Simulation summary

According to B3LYP, In3P2As(11-20) (P3m1) (4.3 Å film) has a calculated lowest direct bandgap of 2.732 eV.
According to r2SCAN+D4, a sheet of BiSbTe3 (R3m) (2 layers) has a calculated lowest direct bandgap of 0.621 eV.
At the HSE06@PBE level, the (001) surface plane of moganite (SiO2) (3.4 Å film) shows a calculated lowest direct bandgap of 6.876 eV. In the lab, bulk SiO2 (P42/mnm) shows an optical gap of 8.75 eV (single crystal, 290 K, optical absorption threshold).
At the PBEsol level, GaCuSSe(010) (Cc) (15.4 Å film) shows a calculated lowest direct bandgap of 0.917 eV. Experiment gives bulk GaCuSSe (I-42d) a band gap of 2.08 eV (experimental value quoted from Samanta).